First-principles data

compound & symmetry & system & functional & remark & result & experimental value \\
\hline
hexagonal GaS & - & started as P63/mmc & PBE+D3(BJ) & - & volume 21.5 Å³ per atom & volume 21.57 Å³/atom (diffraction) \\
orthorhombic SrZrO3 & Pnma & - & GGA-PBEsol & - & energy relative to the Imma structure -5.17 meV/atom & - \\
GeBi3SbS7 & P3m1 & - & rev-vdW-DF2 & - & hole mass (harmonic mean over directions) 0.409 m_e & - \\
La3NbO7 & Cmcm & +1% biaxial strain in the (001) plane & HSE & - & theoretical smallest direct gap 4.434 eV & - \\
Ca2TeSe & P4mm & P4mm order with 50% unlike pairs & GGA-PBEsol & - & density 4.194 g/cm³; mean distance to the nearest neighbour 2.990 Å; lattice constant a 4.319 Å; lattice constant c 24.35 Å & - \\
PbHgTe2 & R-3m & - & GGA-PBEsol & - & lattice constant a 4.416 Å; lattice constant c 21.36 Å; density 9.155 g/cm³; mean distance to the nearest neighbour 3.077 Å & - \\
Mg2In2O5 & P63/mmc & -1% biaxial strain in the (11-20) plane & r²SCAN & - & theoretical smallest direct gap 2.218 eV & - \\
Mg2SnSiN4 & I-4 & - & PET-OMat-S+D3(BJ) (machine-learned potential) & - & formation energy -0.90 eV per atom & - \\
CdI2-type SnSe2 & - & -1.5% biaxial strain in the (0001) plane, other dimensions held & MACE-MPA-0+D3(BJ) (machine-learned potential) & - & lowest optical phonon at the zone centre (negative if imaginary) 119.8 cm⁻¹ & - \\
PbC2O4 & P-1 & +0.5% biaxial strain in the (001) plane & rev-vdW-DF2 & - & lattice constant a 5.561 Å; lattice constant b 5.695 Å; lattice constant c 6.808 Å; density 5.299 g/cm³; mean distance to the nearest neighbour 1.440 Å; shortest distance from C to its first shell of neighbours 1.260 Å & - \\
W3Mo5N8 & P-3m1 & -3% biaxial strain in the (0001) plane, other dimensions held & r²SCAN & - & density of states within about 0.4 eV of the Fermi level 0.331 states/eV per atom; mean in-plane stress, positive in tension -31.17 GPa & - \\
GeHf3O8 & C2 & - & GGA-PBE & - & elastic Debye temperature 231.0 K & - \\
Li5BiO & F-43m & at 4 GPa & PBE+D3(BJ)+SOC & doubtful: the gap is so narrow that the bands may be crossed or inverted & theoretical smallest direct gap 0.023 eV & - \\
TaNbC2 & R-3m & +3.6% biaxial strain in the (0001) plane & GGA-PBE & - & density of states within about 0.2 eV of the Fermi level 0.355 states/eV per atom; mean Fermi velocity 7.214 10⁵ m/s; energy relative to the unstrained cell 51.01 meV/atom; mean in-plane stress, positive in tension 19.10 GPa & - \\
Sc2InAl2N5 & C2/m & - & GGA-PBE & doubtful & hole mass (harmonic mean over directions) 0.561 m_e & - \\
zinc-blende HgTe & - & +2.4% uniaxial strain along [001], other dimensions held & MACE-MPA-0+D3(BJ) (machine-learned potential) & - & lowest optical phonon at the zone centre (negative if imaginary) 99.40 cm⁻¹ & - \\
IrRuNi6Si8 & Pm & - & GGA-PBE & - & density of states within about 0.4 eV of the Fermi level 0.317 states/eV per atom & - \\
Na5Cd2As3 & I4/mmm & - & PET-OMat-S (machine-learned potential) & without LO-TO splitting & highest zone-center phonon 204 cm⁻¹ & - \\
Sn3GeSe4 & - & sheet & HSE06@PBE & - & theoretical band gap 1.53 eV & - \\
ThZn4C4 & I4/m & on the lattice of ThAl4C4 & r²SCAN & - & density of states within about 0.2 eV of the Fermi level 0.711 states/eV per atom; elastic constant C11 184.8 GPa; elastic constant C12 142.3 GPa; elastic constant C13 132.1 GPa; elastic constant C33 261.4 GPa; elastic constant C44 8.80 GPa & - \\
Au2AgSn & Amm2 & - & MACE-MPA-0 (machine-learned potential) & - & volume 19.6 Å³ per atom & - \\
ZrVSi & P4/nmm & +4.5% shear strain between [001] and [100] & LDA & - & density of states within about 0.2 eV of the Fermi level 0.487 states/eV per atom; energy relative to the unstrained cell 10.81 meV/atom; shear stress 4.931 GPa & - \\
CdMnTe2 & R3m & - & SevenNet-0+D3(BJ) (machine-learned potential) & not the ground state & volume 32.4 Å³ per atom & - \\
MnFeCo3Ni3 & P4mm & - & GGA-PBE & - & density of states within about 0.2 eV of the Fermi level 1.118 states/eV per atom; spin polarisation near the Fermi level -8.19 %; largest spin moment on one atom 2.649 μB & - \\
ZrMo2O8 & C2/c & +3% biaxial strain in the (010) plane, other dimensions held & SCAN & - & theoretical smallest direct gap 3.163 eV & - \\
ZrB2 & P6/mmm & on the lattice of TaB2 & GGA-PBEsol & - & density of states within about 0.2 eV of the Fermi level 0.099 states/eV per atom; shear modulus (Hill average) 313.8 GPa; Young's modulus (Hill average) 736.8 GPa; elastic constant C11 772.6 GPa; elastic constant C12 112.0 GPa; elastic constant C13 242.7 GPa & unstrained ZrB2 (P6/mmm): shear modulus 225 GPa (298 K, common value for TiB2, ZrB2 and HfB2), Young's modulus 489 GPa (ceramic, 298 K, 99.8% dense), C11 567.8 GPa (single crystal, 300 K), C12 56.9 GPa (single crystal, 300 K), C13 120.5 GPa (single crystal, 300 K) \\
MnCuHg2 & P4/mmm & - & GGA-PBE & - & volume 17.6 Å³ per atom & - \\
CoNiAsI & P3m1 & - & rev-vdW-DF2 & - & density 6.516 g/cm³; mean distance to the nearest neighbour 2.333 Å; lattice constant a 3.788 Å; lattice constant c 6.551 Å; mean distance from the As site to its 4 nearest neighbours 2.309 Å & - \\
CoAg4 & P-1 & - & SevenNet-0 (machine-learned potential) & - & formation energy 0.28 eV per atom & - \\
FeCo2NiB4 & Pm & - & GGA-PBE & doubtful: it includes the strain energy of another functional's geometry & formation energy -0.36 eV per atom & - \\
CsH2PO3Te & Cm & - & LDA & doubtful: it includes the strain energy of another functional's geometry & formation energy -1.58 eV per atom & - \\
La2CoO4 & I4/mmm & - & TPSS & doubtful: it includes the strain energy of another functional's geometry & formation energy -2.70 eV per atom & - \\